Simulation summary

copper(II) selenide (1 1 0) (F-43m), t_film = 9.6 Å by PBE+D4 => work function φ 5.7 eV
Hg2AsI (R3m) by PET-OMAD-S (machine-learned potential) => softest optical mode frequency at q = 0 (negative if unstable) 21.18 cm⁻¹
ordered CuAl0.5Ga0.5O2 (11-20) (P-3m1), t_film = 5.9 Å by PBE+D3(BJ) => ionisation energy 5.0 eV
Pb6SSe2Te3 (C2/m) by PBEsol => shortest interatomic contact 2.987 Å
SnSeS (Imma) by r2SCAN => volume per atom 25 Å^3/atom
ordered CdSi0.5Ge0.5As2 (I-4), neutral Ge vacancy, 32 atoms per supercell, pure elements as reference by PET-OMat-S (machine-learned potential) => E_f 2.5 eV
La3ScGe3 (P-6m2) by PET-OMAD-S (machine-learned potential) (remark: doubtful: it relaxed to a cell whose proportions differ from the given one's by over 8%) => modulus of rigidity (Hill average) 22.75 GPa, Young's modulus (Voigt–Reuss–Hill average) 60.02 GPa, C11 103.7 GPa, C12 61.09 GPa, C13 43.54 GPa, C33 49.79 GPa
TiTaAl4 (0 1 0) (Amm2), t_film = 9.7 Å by r2SCAN => work function φ 4.3 eV
B2 cobalt aluminide (1 1 0), t_film = 16.1 Å by PBE => surface formation energy 2.1 J m-2
ordered Sn0.5Ge0.5Se0.5Te0.5 (R3m), neutral Ge-on-Te antisite, 28-atom supercell by TPSS => computed largest gap near E_F 0.271 eV, computed HOMO-LUMO gap 0.000 eV
brucite H2MgO2 (P-3m1), neutral Mg vacancy, 45-atom supercell by rVV10 => total spin moment m_s of the cell 2 μ_B, largest on-site spin moment 0.081 μ_B
B2 LiPd by PBEsol => lattice parameter a 2.940 Å, volumetric mass density 7.411 g/cm³, average nearest-neighbor distance ⟨d_NN⟩ 2.546 Å, shortest interatomic contact 2.546 Å [measured: a = 2.977 Å (diffraction)]
HfSnS4 (C2/m) by PBE+D3(BJ) (remark: doubtful) => average DOS within approximately ±0.2 eV of the Fermi level 0.070 states/eV per atom
cubic cadmium fluoride by r2SCAN => hole effective mass (harmonic mean over directions) 2.754 m₀
Sn3PtS6Se2 (P1) by PBE+D3(BJ) => lattice parameter a 3.683 Å, unit-cell parameter b 6.373 Å, cell length c 11.81 Å
YSc3AlN5 (Cm), neutral N interstitial, 50-atom supercell by PBE0 => computed largest gap near E_F 1.591 eV, computed HOMO-LUMO gap 1.591 eV, total spin moment m_s of the cell 1 μ_B, largest on-site spin moment 0.155 μ_B